Computed values

formula, space group, system, experiment, theory, remark, result
Cs2HgSe, Fm-3m, -, -, PBEsol, -, bulk modulus 16 GPa
SrCaSn2O6, Fm-3m, -, -, r²SCAN, doubtful, hole mass (harmonic mean over directions) 1.030 m_e
MnCo2NiAl4, Cmmm, "Cmmm ordering, 43% unlike pairs", -, SevenNet-l3i5 (machine-learned potential), -, volume 12.1 Å³ per atom
ZrTi2Si2Ge, Cmmm, +0.75% uniaxial strain parallel to [100], -, PET-OMat-S (machine-learned potential), -, volume 16.4 Å³ per atom
HgZnTe2, P3m1, -, -, PET-OMAD-S (machine-learned potential), -, lowest optical phonon at the zone centre (negative if imaginary) 24.36 cm⁻¹
BaPbHf2O6, Pmm2, -, -, LAK, -, volume 14.6 Å³ per atom
Ni3O4, Fd-3m, -, -, PBEsol, not the ground state; doubtful, density 6.200 g/cm³; mean distance to the nearest neighbour 1.891 Å; lattice constant a 8.012 Å; mean distance from the Ni site to its 4 nearest neighbours 1.909 Å
SnGeSeTe, R3m, -, -, LDA, doubtful: the gap is so narrow that the bands may be inverted, hole mass (harmonic mean over directions) 0.179 m_e
Sr3O2S, P-3m1, -, -, HSE06@PBE, -, calculated smallest direct gap 3.928 eV
Cu2ReMoO6, R-3, -, -, MACE-MPA-0 (machine-learned potential), without LO-TO splitting, highest zone-center phonon frequency 596 cm⁻¹
HfNb3, P2/m, -, -, MACE-MPA-0 (machine-learned potential), -, shear modulus (Hill average) 20.59 GPa; Young's modulus (Hill average) 58.95 GPa; Poisson's ratio (Hill average) 0.432; longitudinal speed of sound in a polycrystal 4.159 km/s; transverse speed of sound in a polycrystal 1.443 km/s; elastic Debye temperature 182.4 K
Li2ZrMoO6, R3, -, -, PBE, doubtful: it includes the strain energy of another functional's geometry, formation energy -2.44 eV per atom
Mg4GeSiO8, P3m1, -1.6% uniaxial strain parallel to [0001], -, PBEsol, -, "hole mass (harmonic mean over directions) 3.348 m_e; energy relative to the unstrained cell 2.692 meV/atom; uniaxial stress, positive in tension -4.789 GPa"
BaSrHf2O6, P4/mmm, -, -, PBE, -, formation energy -3.38 eV per atom
strontium pyrotantalate, Fd-3m, in the unit cell of Ca2Ta2O7, unstrained Sr2Ta2O7 (Cmcm): band gap = 4.6 eV, PBE, -, calculated smallest direct gap 1.643 eV
Sn2OF2, C2/m, -, -, rev-vdW-DF2, -, mean electron effective mass 0.78 electron masses
Pb3Ti2SnO9, Cm, shear strain of +3% between the [001] and [010] directions, -, PBE, -, hole mass (harmonic mean over directions) 0.579 m_e
WPb2, P6222, in the unit cell of WSn2, -, MACE-MPA-0 (machine-learned potential), -, lowest optical phonon at the zone centre (negative if imaginary) 31.01 cm⁻¹
La2PbTiO6, R-3, -, -, PBE+U, -, hole mass (harmonic mean over directions) 0.952 m_e; shear modulus (Hill average) 41.87 GPa; Young's modulus (Hill average) 109.1 GPa; elastic constant C11 195.6 GPa; elastic constant C12 93.31 GPa
Ni2In-type dicobalt germanide, -, pressure: 8 GPa, -, r²SCAN, -, density of states within about 0.2 eV of the Fermi level 0.852 states/eV per atom
PdCoB2, Pmn21, -, -, LDA, -, calculated band gap 0.00 eV
Ba4MgZnAs4, I222, -, -, PBE, doubtful, hole mass (harmonic mean over directions) 0.366 m_e
CoNiGeSi, Pmm2, "(010) plane strained biaxially by +2.4%, remaining dimensions unchanged", -, PET-OMat-S (machine-learned potential), doubtful: it relaxed to a cell whose proportions differ from the given one's by over 8%, "energy relative to the unstrained cell 14.94 meV/atom; mean in-plane stress, positive in tension 7.745 GPa"
TiRuNiAl, P4mm, -, -, PBE, doubtful: it includes the strain energy of another functional's geometry, formation energy -0.65 eV per atom